DFT results

At the PBE+D3(BJ) level, wurtzite cadmium sulfide (-2% axial strain in the [11-20] direction) shows a theoretical Eg (direct) of 1.093 eV. In the lab, unstrained CdS (wurtzite, P63mc) shows a band gap of 2.5 eV.
At the HSE06@PBE level, Zr2SrBaO6 in No. 38 shows a theoretical Eg (direct) of 5.474 eV.
At the GW (G0W0@PBE) level, rutile hafnium oxide shows a theoretical Eg (direct) of 5.702 eV. In experiments on HfO2 (monoclinic, P21/c), the smallest direct gap is 5.61 eV (powder, 300 K, diffuse reflectance).
According to PBE, InAlSb2 in P3m1 (-0.5% biaxial strain in the (0001) plane) has a theoretical Eg (direct) of 0.455 eV.
At the HSE06@PBE level, Nb2TaK3O9 in No. 99 shows a theoretical Eg (direct) of 4.219 eV.
According to HSEsol, InScN2 in No. 156 has a theoretical Eg (direct) of 2.429 eV.
According to HSE06@PBE, HfZrO4 in Pc (+1.5% biaxial strain in the (100) plane) has a theoretical Eg (direct) of 5.785 eV.
At the PBEsol level, an ultrathin sheet of AlN (aluminum nitride) (uniaxial strain εxx = +0.8%, x ∥ shortest lattice vector) shows a theoretical Eg (direct) of 3.591 eV.
According to HSE06@PBE, ZrSiC2 in No. 160 ((0001) in-plane biaxial strain of +3.6%, no out-of-plane cell relaxation) has a theoretical Eg (direct) of 1.941 eV.
At the HSE06@PBE level, GaBNP in No. 187 (+1.2% isotropic strain within the (0001) plane) shows a theoretical Eg (direct) of 0.866 eV.
According to mBJ, Zn3Mg2S4Se in No. 160 has a theoretical Eg (direct) of 3.298 eV.
At the HSE06@PBE level, Al2GeSiO7 in No. 8 shows a theoretical Eg (direct) of 5.590 eV.